Simulation summary

Formula & Space group & System & Theory & Result & experimental value \\
\hline
ordered Zr$_{0.5}$Hf$_{0.5}$O$_{2}$ & Cmmm & - & DFT-PBE & bulk modulus 207 GPa & - \\
CuAu-ordered GaSb$_{0.5}$As$_{0.5}$ & - & at p = 4 GPa & MACE-MPA-0 (machine-learned potential) & volume 25 Å³/atom & - \\
Nb$_{2}$TaC$_{3}$ & P-3m1 & -0.8% isotropic strain within the (0001) plane & DFT-PBE & volume 11 Å³/atom & - \\
CoPtO$_{2}$ & R-3m & ε$_{biax}$ = -2.25% in the (0001) plane, all other strains zero & PET-MAD-S 1.6 (machine-learned potential) & energy relative to the unstrained cell 18.70 meV/atom; mean in-plane stress, positive in tension -13.64 GPa & - \\
Fe$_{3}$SO$_{6}$ & R3 & - & PBE+U & net magnetic moment 0.4 μB/atom & - \\
CdZn2S2Se & I-4m2 & +1% uniaxial strain along [100] & CHGNet 0.3.0 (machine-learned potential) & energy relative to the unstrained cell 0.332 meV/atom; uniaxial stress, positive in tension 0.444 GPa & - \\
Ru$_{2}$ScKO$_{6}$ & Amm2 & - & DFT-r2SCAN & density of states within about 0.2 eV of the Fermi level 0.347 states/eV per atom; spin polarisation near the Fermi level -59.91 %; largest spin moment on one atom 1.423 μB & - \\
InTe & Fm-3m & at 4 GPa & WC & volume 28 Å³/atom & InTe (Fm-3m) at ambient pressure: volume = 29.22 Å³/atom (diffraction) \\